Computed values

Within HSE12s, cubic Al2 Pd1 (space group Fm-3m) (-1.5% biaxial strain parallel to (110), zero out-of-plane strain) is found to have a computed VBM–CBM gap of 0.0 eV.
cubic Co2 Re1 Si1 (space group Fm-3m) was studied in HSE06, where its computed VBM–CBM gap equals 0.0 eV.
LaHfNO2 (space group Imma) (at 2.5 GPa) was studied in r2SCAN, where its computed VBM–CBM gap equals 2.7 eV. When LaHfNO2 (Pnma) at ambient pressure is measured, the band gap is 3.35 eV.
Within GLLB-SC, zircon (ZrSiO₄) (+2% biaxial strain parallel to (110), zero out-of-plane strain) is found to have a computed VBM–CBM gap of 7.9 eV. Experimentally, unstrained ZrSiO4 (I41/amd) has a band gap of 7.1 eV (estimate from synchrotron-excited luminescence spectra).
Within MS-PBEl, orthorhombic Ag6 Hf1 Mg3 Ti2 (space group Cmmm) (+2% strain applied along the [100] axis) is found to have a computed VBM–CBM gap of 0.0 eV.
TiZnAu (space group I4mm) was studied in r2SCAN, where its computed VBM–CBM gap equals 0.0 eV.
Within LDA, tetragonal Fe3 Ru1 Zn4 (space group P4/mmm) (in the RuFe₃Al₄ lattice) is found to have a computed VBM–CBM gap of 0.0 eV.
monoclinic Hf1 Mo4 O16 Zr1 (space group Pm) (-0.8% isotropic strain within the (001) plane) was studied in WC, where its computed VBM–CBM gap equals 3.1 eV.
Within HSE06+D3(BJ), triclinic C₈H₆N₂O₂Te₄ (space group P-1) (+2% isotropic strain within the (010) plane) is found to have a computed VBM–CBM gap of 0.2 eV.
V2Ru (space group I4/mmm) was studied in rMS-RPBEl, where its computed VBM–CBM gap equals 0.0 eV.
Within LDA, orthorhombic Ga3 In5 N8 (space group C222) is found to have a computed VBM–CBM gap of 0.0 eV.
tetragonal Bi1 P1 S1 Sr4 (space group I4mm) (at 2 GPa) was studied in HSEsol, where its computed VBM–CBM gap equals 1.1 eV.
Within LDA, monoclinic Ba1 Ge3 Te4 (space group Pm) (+1.5% biaxial strain parallel to (100), zero out-of-plane strain) is found to have a computed VBM–CBM gap of 0.6 eV.
Within HSE06+D3, trigonal Ga3 In5 S1 Se7 (space group P3m1) (+2.4% biaxial strain parallel to (0001), zero out-of-plane strain) is found to have a computed VBM–CBM gap of 1.0 eV.
monoclinic Ge2 Ru5 Si3 (space group P2/m) (in the Co₅Ge₂Si₃ lattice) was studied in WC, where its computed VBM–CBM gap equals 0.0 eV.
Within HSE06, Sc3Au2Al4 (space group C2/m) is found to have a computed VBM–CBM gap of 0.0 eV.
tetragonal Co3 Pd2 (space group P4/mmm) (in the Co₃Ni₂ lattice) was studied in HSE06, where its computed VBM–CBM gap equals 0.0 eV.
tetragonal Li2 Mn1 Se4 Sn1 (space group I-4) (+3% isotropic strain within the (110) plane) was studied in HSE12s, where its computed VBM–CBM gap equals 2.4 eV. Experiment gives unstrained Li2 Mn1 Se4 Sn1 (orthorhombic) a band gap of 2.03 eV.
rhombohedral Bi4 S1 Se1 Te4 (space group R3m) was studied in HSE06, where its computed VBM–CBM gap equals 0.5 eV.
hexagonal Ge1 Ni3 Si1 Ti1 (space group P-6m2) (at 4 GPa) was studied in vdW-DF2, where its computed VBM–CBM gap equals 0.0 eV.
Within HSE06, trigonal Ge2 S1 Sn1 Te2 (space group P-3m1) (at 2 GPa) is found to have a computed VBM–CBM gap of 0.0 eV.
Within PBEsol, a nanosheet of Hf4 Se3 Te5 is found to have a computed VBM–CBM gap of 0.0 eV.
rhombohedral Al2 As5 In3 (space group R3m) was studied in HSE06, where its computed VBM–CBM gap equals 1.1 eV.
FePd4Ni4 (space group C2/m) was studied in PBEsol, where its computed VBM–CBM gap equals 0.0 eV.